## ScHfCu2As3 (space group R3m)
r²SCAN results
compression modulus: 109 GPa

## K3SbO3 (space group P213)
HSE06 results
calculated E_gap: 4.48 eV

## Cr2VO5 (space group Cmcm), (100) facet
r²SCAN results
surface energy per unit area: 1.10 J m⁻²

## Cs2NiPt3Ge4 (space group P1)
r²SCAN results
elastic shear modulus: 17 GPa
Young's modulus E: 44 GPa

## Ca2La3Ge3 (space group P63/mcm), (10-12) facet
PBEsol results
work function: 3.07 eV

## GeO(SeO4) (space group C2/c)
r²SCAN results
compression modulus: 89 GPa

## Fe2NiGa inverse Heusler alloy
r²SCAN results
D_calc: 8.52 g/cc
ΔE vs. competing phases: 28 meV atom⁻¹
cohesion energy: 4.39 eV atom⁻¹
electronic density of states at the Fermi level N(EF): 0.41 per eV per atom

## weberite-type Y3TaO7 (space group C2221)
HSE06 results
calculated E_gap: 5.22 eV

## Cs5BiHfO3 (space group Cmc21)
r²SCAN+rVV10 results
elastic shear modulus: 6 GPa
Young's modulus E: 16 GPa

## Sr2CuSF3 (space group P4/nmm)
the study of doping limits (r²SCAN, against HSE06's band edges) results
p-type dopability limit above the valence band edge: -0.55 eV
n-type pinning energy below the CBM: 2.01 eV

## VSi2O6 (space group C2)
r²SCAN+U results
formation enthalpy: -2.81 eV atom⁻¹

## LaSCl (lanthanum sulfide chloride) (space group R-3m), (0001) facet
r²SCAN+rVV10 results
IP: 6.48 eV

## KCuSnTe2 (space group Pnma)
r²SCAN results
mean atomic volume: 31.3 Å³/atom

## B-V2O5 (space group C2/c)
HSE06 results
calculated E_gap: 2.64 eV
lab value: V2O5 (orthorhombic alpha-V2O5, Pmmn): optical gap 2.47 eV (powder, UV-Vis absorption)

## Tl2WO6 (space group P2/c)
HSE06 results
calculated E_gap: 2.49 eV

## Ca3SbN (space group P63/mmc), (10-12) facet
r²SCAN results
surface energy per unit area: 0.93 J m⁻²

## Y2Ge2SCl (space group P4/nmm)
r²SCAN+rVV10 results
elastic shear modulus: 57 GPa
Young's modulus E: 138 GPa

## SrLaMgFeO6 (space group Cm)
HSE06 results
calculated E_gap: 2.32 eV

## ThSnTe3 (space group Pnma), (103) facet
r²SCAN+rVV10 results
remark: perhaps lowered by a distortion
surface energy per unit area: 0.18 J m⁻²

## CoHf4(AsO4)6 (space group R-3), element: Co
PBEsol+U+V results
mean Hubbard parameter U from linear-response calculations: 7.85 eV
linear-response inter-site V averaged over the ligands: 1.05 eV
d-orbital contribution to the valence band maximum from PBEsol+U+V: 0.00 %

## Cs6InAs3 (space group P21/m), (10-1) facet
r²SCAN results
r2SCAN molecular adsorption energy of H2: -0.07 eV

## Gd3O(CO3)3(OH) (space group P31c)
r²SCAN results
formation enthalpy: -2.45 eV atom⁻¹

## TiTaFeCoAs2 (space group P21/m)
r²SCAN results
elastic shear modulus: 85 GPa
Young's modulus E: 221 GPa

## CuSCN (copper(I) thiocyanate) (space group P63mc)
r²SCAN results
calculated E_gap: 2.17 eV
lab value: band gap 3.6 eV

## CaNi5In (space group R-3m)
r²SCAN results
mean atomic volume: 14.2 Å³/atom

## Lu2TiTa2Si4 (space group P41212)
r²SCAN results
formation enthalpy: -0.83 eV atom⁻¹

## LiSc2(SH)S3 (space group Pm)
HSE06 results
calculated direct gap Eg^dir: 2.76 eV

## AgBi15O8F32 (space group P1)
r²SCAN+rVV10 results
compression modulus: 61 GPa

## benitoite-type TlGe3TaO9
r²SCAN results
net magnetization: 0.00 μB per atom

## AgTa2Se4 (space group Pmc21)
r²SCAN results
mean atomic volume: 23.0 Å³/atom

## Cd4TeSe3 (space group I-42m)
r²SCAN results
mean atomic volume: 30.3 Å³/atom

## PbGa3Te4 (space group C2/m)
r²SCAN+rVV10 results
elastic shear modulus: 12 GPa
Young's modulus E: 32 GPa